Computed values

Compound, Space group, Case, Theory, Remark, Result, measured
Cd2SeTe, R3m, -, DFT (PBE), -, formation energy from the elements -0.53 eV per atom, -
tetragonal SrZn₂Ga₂, "P4/nmm, No. 129", -, SevenNet-l3i5 (machine-learned potential), -, mean atomic volume 20.9 Å³/atom, -
MoS₂ (molybdenum disulphide), -, 2D sheet, DFT (LDA), -, lowest zone-centre optic mode frequency (negative when imaginary) 288.9 cm⁻¹, -
triclinic InGa₃AlN₅, "P1, No. 1", "80% unlike-species pairs, P1 ordering", DFT (LDA), -, CBM effective mass 0.16 m_0, -
trigonal In₃Ga₂AlN₆, "P3m1, No. 156", -, PET-OMat-S (machine-learned potential), -, elastic constant C44 63.26 GPa, -
orthorhombic VW₂NbS₈, "Pmm2, No. 25", biaxially strained by +1.5% in the (010) plane, vdW-DF-C09, -, calculated VBM–CBM gap 0.00 eV, -
tetragonal HfNi₂Si₂, "I4/mmm, No. 139", biaxially strained by +1.2% in the (001) plane, DFT (PBE), -, calculated VBM–CBM gap 0.00 eV, -
orthorhombic In₂B₂N₃As, "Pmm2, No. 25", -, PET-OMat-S (machine-learned potential), -, lowest zone-centre optic mode frequency (negative when imaginary) -334.3 cm⁻¹, -
WSe3, P-421m, -, DFT (r2SCAN), -, reciprocal of the direction-averaged inverse hole effective mass 1.473 m_0, -
orthorhombic PbTiCSn, "Pmm2, No. 25", at a pressure of 3 GPa, PBE+D3(BJ), doubtful, mean carrier speed at the Fermi energy 4.106 10⁵ m/s, -
tetragonal Dy₂Mn₆P₅, "I4/mmm, No. 139", -, DFT (PBE), 4f levels left out, "calculated gap between occupied and unoccupied bands at the sampled k-points (may overestimate the band gap, reported as 0 below 0.1 eV) 0.00 eV", -
tetragonal TiTaMo₂, "P4/mmm, No. 123", at the lattice parameters of TiTaRu₂, DFT (PBEsol), -, calculated VBM–CBM gap 0.00 eV, -
hexagonal SnC (tin carbide), "P6₃mc, No. 186", at a pressure of 8 GPa, DFT (r2SCAN), -, calculated VBM–CBM gap 1.38 eV, -
cubic Ca₂FeCoO₆, "Fm-3m, No. 225", -, DFT (PBEsol), -, DOS near E_F (about ±0.2 eV) 0.397 states/eV per atom; spin polarization near the Fermi level -61.19 %; max. atomic spin moment m_s 2.593 μ_B, -
monoclinic Ca₂Mg₄SbBi₃, "Cm, No. 8", at the lattice parameters of Ca₂Mg₄AsBi₃, DFT (PBE), -, mean nearest-neighbour distance 2.951 Å; average distance from the Sb site to its 4 nearest neighbors 2.873 Å, -
Cd3SeTe2, Imm2, +0.75% biaxial strain in the (001) plane, bond-order (force field), -, mean atomic volume 31.9 Å³/atom, -
tetragonal LaFe₂Ge₂, "I4/mmm, No. 139", -, DFT (r2SCAN), -, DOS near E_F (about ±0.2 eV) 0.686 states/eV per atom, -
rock-salt strontium telluride, "Fm-3m, No. 225", biaxially strained by -0.8% in the (001) plane, GW (G₀W₀@PBE), -, calculated lowest direct band-gap energy E_dir 3.436 eV, unstrained SrTe (Fm-3m): smallest direct gap 3.6 eV (optical spectroscopy)
In6Cr2PtO8, R-3m, -, DFT (r2SCAN), -, magnetic moment 0.35 μ_B/atom, -
hexagonal VSSe, "P6₃mc, No. 186", -, DFT (r2SCAN), -, calculated VBM–CBM gap 0.00 eV, -
K4ZnP2, R-3m, "+4.5% biaxial strain in the (0001) plane, other dimensions held", PET-OMat-S (machine-learned potential), -, E_strain 15.48 meV/atom; average in-plane stress (σ_xx + σ_yy)/2 (tensile > 0) 1.408 GPa, -
trigonal Ge₇Si, "P3m1, No. 156", biaxially strained by +3% in the (0001) plane, PET-MAD-S 1.6 (machine-learned potential), -, mean atomic volume 23.6 Å³/atom, -
trigonal Ti₃ZrNb₂N₆, "P3m1, No. 156", at a pressure of 4 GPa, DFT (r2SCAN), -, volume change -1.310 %, -
tetragonal K₂MgCrF₆, "I4/mmm, No. 139", at a pressure of 2.5 GPa, PBE0, -, max. atomic spin moment m_s 3.756 μ_B, -
MoSnTe4, P3m1, -, r2SCAN+rVV10, -, calculated VBM–CBM gap 0.00 eV, -
4H-tin(IV) sulfide, "P6₃mc, No. 186", -, MACE-MPA-0+D3(BJ) (machine-learned potential), -, mean atomic volume 22.2 Å³/atom, -
cubic Au (gold), "Im-3m, No. 229", -, DFT (r2SCAN), -, DOS near E_F (about ±0.2 eV) 0.272 states/eV per atom; mean carrier speed at the Fermi energy 14.63 10⁵ m/s, -
orthorhombic TaNbO₄, "Cmmm, No. 65", -, DFT (PBE), -, mean atomic volume 12.0 Å³/atom, -
AcN, P63mc, +1.5% biaxial strain in the (0001) plane, DFT (LDA), -, mean atomic volume 23.8 Å³/atom, -
rhombohedral CsMgCl₃ (cesium magnesium trichloride), "R-3m, No. 166", -, DFT (PBEsol), -, mean atomic volume 26.8 Å³/atom, -
orthorhombic HfSn₂SiO₈, "Pmmm, No. 47", biaxially strained by +2% in the (001) plane, DFT (r2SCAN), -, cell length a 3.146 Å; b-axis lattice constant 6.696 Å; lattice parameter c 6.600 Å; calculated density 6.832 g/cm^3; mean nearest-neighbour distance 1.980 Å; smallest first-neighbour distance of hafnium 2.040 Å, -
orthorhombic SrPbTi₂O₆, "Pmm2, No. 25", -, mBJ, doubtful, reciprocal of the direction-averaged inverse hole effective mass 1.579 m_0, -